DFT results

| Compound | Space group | System | measured | Method | Remark | Result |
|---|---|---|---|---|---|---|
| SiO2 | P6322 | - | SiO2 (amorphous, glass): formation enthalpy = -903.49 kJ/mol | SevenNet-0 (machine-learned potential) | - | formation energy per atom -2.8 eV per atom |
| KInAs | No. 2 | - | - | HSE06 | - | electron effective mass 0.19 m0 |
| pyrochlore Ca2Nb2O7 | - | point defect Si_O (next to 4 Ca), site fraction 1/28 | - | MACE-MPA-0 (machine-learned potential) | - | ΔE_sub 9.1 eV |
| TaSn3S2Se6 | No. 10 | two-dimensional structure, 1 monolayer | - | rVV10 | - | cleavage energy Ecl 0.4 J/m^2 |
| Hf2FeCu | No. 225 | neutral point defect v_Cu, supercell of 32 atoms | - | PBEsol | - | DOS near EF (about ±0.4 eV) 0.759 states/eV per atom; degree of spin polarisation around EF 4.81 %; net spin magnetization integrated over the cell 1.195 μ_B; maximum spin magnetic moment on a single atom 0.686 μ_B |
| (100)-oriented Mg6AgAl surface | No. 139 | film 6.7 angstroms in thickness | - | r2SCAN | - | average nearest-neighbor distance 2.864 Å; distance between the top and bottom atomic planes of the slab 4.935 Å; smallest interatomic separation 2.735 Å |
| Y2NiGe | P21/m | - | - | PBEsol | - | frequency of the lowest Γ-point optical mode (negative values denote imaginary frequencies) 83.16 cm⁻¹ |
| CaTi2O4 | No. 63 | - | - | r2SCAN | doubtful: the average over energy may be far from the value at the Fermi level itself, and can even change the other way | DOS near EF (about ±0.4 eV) 0.419 states/eV per atom |
| Sr3Fe2SnO9 | P-3m1 | - | - | r2SCAN | - | calculated bandgap 0.0 eV |
| MgScZr | No. 129 | neutral point defect Zr_Sc, 24-atom cell, chemical potentials of the pure elements | - | r2SCAN | - | formation energy E_f 0.1 eV |
| GaAl5 | No. 164 | point defect In_Ga, site fraction 1/4 | - | MS-PBEl | - | DOS near EF (about ±0.4 eV) 0.414 states/eV per atom |
| wurtzite GaN | - | - | band gap = 3.51 eV (wurtzite, 2 K) | HSE06 | - | calculated widest DOS gap near the Fermi level EF 3.241 eV; calculated gap between the highest occupied and lowest unoccupied levels 3.241 eV |
| LaLuNb2O8 | P2 | neutral O vacancy (site 2 of 4), 24-atom cell | - | HSE06 | - | calculated widest DOS gap near the Fermi level EF 2.831 eV; calculated gap between the highest occupied and lowest unoccupied levels 1.833 eV |
| (11-20)-oriented HgGa4Sb4Te surface | No. 160 | film 4.4 angstroms in thickness | - | PBEsol | - | EA 3.9 eV |
| K3Ta2BiO9 | No. 164 | point defect W_Ta, site fraction 1/4 | - | LDA | - | calculated widest DOS gap near the Fermi level EF 0.684 eV; calculated gap between the highest occupied and lowest unoccupied levels 0.000 eV |
| Ni3GeSe4 | I-42m | (100) surface, 10.7 Å film | - | PBEsol | - | DOS near EF (about ±0.2 eV) 0.709 states/eV per atom |
| RuB | No. 187 | point defect W_Ru, site fraction 1/18 | - | PBEsol | - | ΔE_sub 1.0 eV |
| Hf2NbSiC4 | No. 26 | neutral point defect v_Hf (site 1 of 2), supercell of 32 atoms | - | mBEEF | doubtful: the average over energy may be far from the value at the Fermi level itself, and can even change the other way | DOS near EF (about ±0.4 eV) 0.183 states/eV per atom |
| NbRu3 | I4/mmm | (100) surface, 3.8 Å film | - | PBEsol | - | surface energy γ 3.0 J/m^2 |
| CuBSe2 | No. 12 | point defect As_Se (4-fold site), site fraction 1/16 | - | HSE06 | doubtful: it includes the strain energy of another functional's geometry | ΔE_sub 1.1 eV |
| Rh3NiGa2 | No. 164 | - | - | r²SCAN+rVV10 | doubtful: it includes the strain energy of another functional's geometry | formation energy per atom -0.5 eV per atom |
| CsGdS2 | R-3m | neutral Cs vacancy, 28-atom cell | - | r2SCAN | - | net spin magnetization integrated over the cell 48 μ_B; maximum spin magnetic moment on a single atom 7.003 μ_B |
| SnSi3S4Te4 | No. 1 | - | - | rev-vdW-DF2 | - | threshold energy for strong absorption (10 per micrometer) 1.947 eV; reflectivity R(λ = 589 nm) 31.05 %; refractive index at 589 nm 3.381; extinction coefficient k at 589 nm 0.648; refractive index at 193 nm 1.875; extinction coefficient k at 193 nm 1.808 |
| ZrV4Ru5 | P4/mmm | (110) surface, 6.3 Å film | - | r2SCAN | - | calculated bandgap 0.0 eV |
| NbCo4Ag | No. 216 | neutral point defect Nb_Ag, supercell of 24 atoms | - | PBEsol+DMFT | - | largest long-lived d-shell local moment in the paramagnetic state 0.416 μ_B; highest instantaneous on-site magnetic moment of the d electrons 1.767 μ_B |
| Sn2HgBi2 | P-1 | (100) surface, 8.8 Å film | - | PBEsol | doubtful | DOS near EF (about ±0.2 eV) 0.458 states/eV per atom |
| cubic ScN | - | point defect Ru_Sc, site fraction 1/16 | - | r2SCAN | - | length of lattice vector a 4.474 Å; doped-site bond distance d_avg, averaged over the 6 nearest neighbours 2.227 Å; volumetric strain based on volume per atom -1.592 % |
| Ag2WSe4 | I-42m | sheet, 1 layer | - | HISS | - | calculated bandgap 2.1 eV |
| VAgGa | P4/nmm | Mo substituting for V, 1 in 8 | - | vdW-DF-cx | - | DOS near EF (about ±0.4 eV) 0.491 states/eV per atom |
| HfMoSn3Se10 | Cm | - | - | rev-vdW-DF2 | - | calculated bandgap 0.0 eV |
| (110)-oriented Ti3Pd2 surface | No. 123 | film 4.0 angstroms in thickness | - | r2SCAN | - | work function φ 4.0 eV |
| (110)-oriented HfZrBi surface | No. 107 | film 5.3 angstroms in thickness | - | TM | doubtful | DOS near EF (about ±0.2 eV) 1.106 states/eV per atom |